Simulation summary

## ClHfS2Tl in P21/m, No. 11
HISS results
cell volume per atom: 26.9 A^3/atom

## Cd3Mg3S2Se4 in P3m1, No. 156
PBEsol results
average electron effective mass: 0.15 m₀

## Nb3MoS8 (niobium molybdenum sulfide) in R3m, No. 160, +1.5% biaxial strain in the (0001) plane
rVV10 results
lattice parameter a: 6.781 Å
lattice constant c: 18.07 Å
mass density: 4.370 g cm⁻³
mean distance to the closest neighbouring atom: 2.481 Å
minimum first-shell distance around Nb: 2.492 Å
distance from niobium to the furthest atom in its first coordination sphere: 2.515 Å

## CsInF3 (cesium indium fluoride) in Fm-3m, No. 225
r2SCAN results
calculated minimum vertical band gap: 3.684 eV

## Ag3Al2GaSe6 (silver aluminum gallium selenide) in C2, No. 5
PBEsol results
formation enthalpy: -0.49 eV atom⁻¹

## TiSn2O6 in P-31m
r2SCAN results
remark: without LO-TO splitting
highest-frequency Γ mode without LO–TO splitting: 718 1/cm

## RbInBr3 (rubidium indium bromide) in Imm2, No. 44
PBEsol results
formation enthalpy: -1.31 eV atom⁻¹

## Ca-Y-Ir compound CaYIr4 in F-43m, No. 216, +3% biaxial strain in the (001) plane, other dimensions held
PBEsol results
mean distance to the closest neighbouring atom: 2.831 Å
minimum first-shell distance around Ca: 3.122 Å
distance from calcium to the furthest atom in its first coordination sphere: 3.308 Å

## C2Co4CuFeSc2 in I4/mmm, No. 139, at 4 GPa
SevenNet-l3i5 (machine-learned potential) results
lowest optical-branch frequency at the BZ center (negative for an imaginary mode): -141.9 1/cm

## Cu3Sc3Se8Si in P-4, No. 81, -2.4% biaxial strain in the (001) plane
r2SCAN results
cell volume per atom: 24.3 A^3/atom

## MoPt in Pmma, +0.5% uniaxial strain along [001]
r2SCAN results
lattice parameter a: 4.470 Å
b: 2.725 Å
lattice constant c: 4.979 Å
mass density: 15.93 g cm⁻³
mean distance to the closest neighbouring atom: 2.725 Å
minimum first-shell distance around Mo: 2.725 Å
expt.: MoPt (Pmma): a = 4.475, b = 2.729, c = 4.914 Å (on the paper's own axes); unstrained MoPt (phase not stated): density 15.7 g/cm³ (approximate)

## AgAuBaO4Sr in P-1, No. 2
r2SCAN results
avg. distance from Ba to its 6 NNs: 2.726 Å

## C2SbSc4Sn in P-6m2, No. 187
PET-OMAD-S (machine-learned potential) results
polycrystalline shear modulus in the Voigt-Reuss-Hill approximation: 55.78 GPa
Young's modulus (Voigt–Reuss–Hill average): 139.0 GPa
C11: 166.1 GPa
C12: 62.66 GPa
C13: 43.63 GPa
C33: 188.1 GPa

## B2BaMgS6Sr in Cm, No. 8, +1% biaxial strain in the (100) plane
BLYP+D3(BJ) results
calculated minimum vertical band gap: 1.773 eV

## RbK2InCl4 in P2/m
HSE06 results
remark: without LO-TO splitting
highest-frequency Γ mode without LO–TO splitting: 145 1/cm

## Ag2In2SeTe3 in C2
HSE06 results
calculated VBM–CBM gap: 0.96 eV